Calculated properties

Formula	Space group	Case	expt.	Functional	Remark	Result
cubic perovskite BaMoO3	-	+1% uniaxial strain along [001]	-	DFT (PBEsol)	-	softest optical mode frequency at q = 0 (negative if unstable) 137.1 1/cm
GaAl4Sb5	R3m	-	-	DFT (PBEsol)	-	softest optical mode frequency at q = 0 (negative if unstable) 34.13 1/cm
SrSe4	Cmmm, No. 65	-	-	r2SCAN meta-GGA	-	crystal density 4.589 g/cm^3; average nearest-neighbor distance 2.558 Å; lattice parameter a 4.227 Å; b-axis lattice constant 16.44 Å; c 4.202 Å; average Se-site bond length (first coordination sphere) 2.395 Å
rhombohedral Sb	-	+1% biaxial strain in the (11-20) plane, other dimensions held	-	PBEsol+SOC	doubtful: the k-mesh, or the interpolation on it, may be too coarse	density of electronic states g(E) within roughly 0.2 eV on either side of the Fermi level 0.064 states/eV per atom
GaAl4P5	Imm2, No. 44	-	-	HSE06 hybrid DFT	-	calculated E_gap 2.28 eV
Au2SiSb	R3m, No. 160	-	-	MACE-MPA-0 (machine-learned potential)	-	E_form 0.07 eV per atom
MgK2ZnF6	Fm-3m, No. 225	-	-	GW (G₀W₀@r2SCAN)	-	calculated lowest direct bandgap 10.28 eV
PtNi2Cu3	P-6m2	-	-	DFT (PBEsol)	-	E_form 0.03 eV per atom
CuCNS	P63mc	-	band gap = 3.6 eV	HSE06 hybrid DFT	doubtful: the result may owe much to the strain of another method's geometry	calculated E_gap 3.09 eV
Ga2AlB2Sb5	Cm, No. 8	-	-	r2SCAN+D3(BJ)	-	direction-averaged hole mass m_h (harmonic mean) 0.142 m_0
LaCo5Al2	I4/mmm, No. 139	-	-	SCAN	doubtful: it includes the strain energy of another functional's geometry	E_form -0.06 eV per atom
SrPtGe3	I4mm, No. 107	at 5 GPa	-	r2SCAN+rVV10	-	volume 19.4 Å3/atom
Y3Au3Ag3Al2Ga	Imm2	+3.6% uniaxial strain along [001]	-	vdW-DF-cx	-	volume 19.3 Å3/atom
CuSn2	C2/m, No. 12	on the lattice of AgSn2	-	HSE06 hybrid DFT	-	density of electronic states g(E) within roughly 0.2 eV on either side of the Fermi level 0.379 states/eV per atom
Be3MgS2Se2	R3m, No. 160	-	-	r2SCAN meta-GGA	-	direction-averaged hole mass m_h (harmonic mean) 0.605 m_0
CsSiTe3	P-1	-	-	HISS+SOC	-	volume 41.2 Å3/atom
gamma-InSe	R3m, No. 160	+2.4% biaxial strain in the (0001) plane	unstrained InSe (rhombohedral, R3m): density = 5.53 g/cm³; unstrained InSe (γ-3R, R3m): a = 4, c = 24.946 Å (single crystal)	r2SCAN+D3(BJ)	-	lattice parameter a 4.120 Å; c 24.83 Å; crystal density 5.290 g/cm^3; average nearest-neighbor distance 2.668 Å; shortest In–neighbor distance in the first coordination shell 2.668 Å; longest In–neighbour distance in the first coordination sphere 2.792 Å
CaZn2As2	P-3m1, No. 164	-	-	PBE0	-	calculated lowest direct bandgap 1.864 eV
PdPt2Bi2	R-3m, No. 166	-1% biaxial strain in the (0001) plane	-	HSE06 hybrid DFT	-	volume 21.0 Å3/atom
MnP-type NiSi	-	+3% biaxial strain in the (001) plane	-	r2SCAN meta-GGA	-	density of electronic states g(E) within roughly 0.2 eV on either side of the Fermi level 0.231 states/eV per atom; elastic strain energy 19.50 meV atom⁻¹; mean in-plane stress σ_∥ (positive = tensile) 8.482 GPa
Rb2Sc2F4Br3Cl	I4mm, No. 107	-3% biaxial strain in the (001) plane	-	DFT (PBEsol)	-	calculated lowest direct bandgap 3.610 eV
Cu2CdSiSe4	I-42m, No. 121	-	-	r2SCAN+D3(BJ)-ATM	-	E_form -0.46 eV per atom
O	C2/m	-	-	BEEF-vdW	without LO-TO splitting	maximum zone-center phonon frequency (no LO-TO splitting) 1547 1/cm
Li2TlGaTe4	I-4, No. 82	-	-	DFT-LDA	-	volume 30.4 Å3/atom
Ti3Mo3PtAl	R3, No. 146	-	-	DFT (PBEsol)	-	E_form -0.41 eV per atom
ZrTiPbO2	Cmcm, No. 63	-	-	r2SCAN+rVV10	-	volume 15.6 Å3/atom
Mg3Zn3SeTe5	P3m1, No. 156	-	-	r2SCAN meta-GGA	-	crystal density 4.542 g/cm^3; average nearest-neighbor distance 2.660 Å; lattice parameter a 4.377 Å; c 21.73 Å; ⟨d⟩ from the Mg site to its 4 NNs 2.738 Å
Ba2SH2	P-3m1, No. 164	at 4.5 GPa	-	DFT (PBEsol)	-	calculated E_gap 1.92 eV
In2Te5	I4/m	-3% biaxial strain in the (001) plane	-	r2SCAN meta-GGA	without LO-TO splitting	maximum zone-center phonon frequency (no LO-TO splitting) 193 1/cm
BaOCl	C2/m	-	-	r2SCAN+D3(BJ)	doubtful	conduction-band effective mass 1.21 m_0
W2MoB2	P4/mbm, No. 127	-	-	SevenNet-0 (machine-learned potential)	-	elastic stiffness constant C44 72.97 GPa; isotropic Poisson ratio (VRH) 0.404; longitudinal sound velocity v_l (polycrystalline) 5.237 km s⁻¹; transverse acoustic velocity v_T in polycrystalline form 2.099 km s⁻¹; Debye temperature (elastic) 312.4 K
YNi2Al	P4/mmm, No. 123	-	-	r2SCAN+rVV10	doubtful: it includes the strain energy of another functional's geometry	E_form -0.40 eV per atom